We ran r²SCAN+U on holmium orthoferrite (HoFeO<sub>3</sub>) and found that its mean atomic volume is 11.2 Å^3/atom. In experiments on HoFeO3 (Pnma), the volume is 11.22 Å³/atom (diffraction).

When CuInTiS<sub>4</sub> (Imma, orthorhombic) is calculated with HSE06+SOC, the a-axis Seebeck coefficient α<sub>a</sub> (undoped, T = 300 K) is 262 μV/K, the a-axis Seebeck coefficient α<sub>a</sub> (undoped, T = 600 K) is 15 μV/K, the a-axis Seebeck coefficient α<sub>a</sub> (undoped, T = 900 K) is -49 μV/K, the intrinsic Seebeck coefficient along the b axis at 300 K is -760 μV/K, the intrinsic Seebeck coefficient along the b axis at 600 K is -256 μV/K and the intrinsic Seebeck coefficient along the b axis at 900 K is -100 μV/K.

When hole-type charge carriers in IrBiP (P2<sub>1</sub>/c, monoclinic) is calculated with r²SCAN+SOC (remark: The undoped crystal's own electrons and holes change the coefficient by 10 μV/K or more up to 10¹⁸ per cm³ at 300 K, up to 10¹⁹ at 600 K and up to 10²⁰ at 900 K, and the second set's often at heavier doping and lower temperature too. Those values, of which some even have their sign reversed, hang on the gap, and on giving electrons and holes the same relaxation time. r2SCAN usually makes a gap too narrow. HSE06 gives these bands a gap of 0.44 eV), the thermopower at 900 K for a doping level of 1e+18 cm⁻³ is -2 μV/K, the thermopower at 900 K for a doping level of 1e+19 cm⁻³ is 29 μV/K, the thermopower at 900 K for a doping level of 1e+20 cm⁻³ is 199 μV/K and the thermopower at 900 K for a doping level of 1e+21 cm⁻³ is 125 μV/K.

We ran r²SCAN+U and HSE06 on VPO4 (Pnma) and found that its static dielectric constant is 7.7.

We ran r²SCAN+rVV10 on VBSe3 (R-3) (at 300 K) (remark: metallic, and in good metals electrons carry most of the heat; the lattice part leaves out scattering by electrons, so may be too high) and found that its lattice thermal conductivity along the a axis within a single 100 nm grain is 6.0 W m⁻¹ K⁻¹, its grain-interior phonon thermal conductivity parallel to b at 100 nm grain size is 6.0 W m⁻¹ K⁻¹ and its phonon thermal conductivity in the c direction inside one 100 nm grain is 0.99 W m⁻¹ K⁻¹.

We ran r²SCAN+rVV10 on Cs2SeCl6 (Fm-3m) (at 300 K) and found that its cutoff frequency for 50% of the phonon heat transport is 36 cm-1 and its cutoff frequency for 90% of the phonon heat transport is 264 cm-1.

When Zn<sub>2</sub>Mn<sub>3</sub>O<sub>8</sub> (C2/m, monoclinic) is calculated with r²SCAN+U, the mean onsite force constant of the zinc atoms is 143 N/m, the mean onsite force constant of the manganese atoms is 478 N/m and the mean onsite force constant of the oxygen atoms is 241 N/m.

When ZnNi<sub>4</sub>O<sub>5</sub> (C2/m, monoclinic) (temperature: 300 K) is calculated with r²SCAN+U, the median mean free path of heat carriers is 120 nm, the median v<sub>g</sub> (heat carriers) is 3.6 km/s and the median relaxation time of heat-carrying phonons is 29 ps.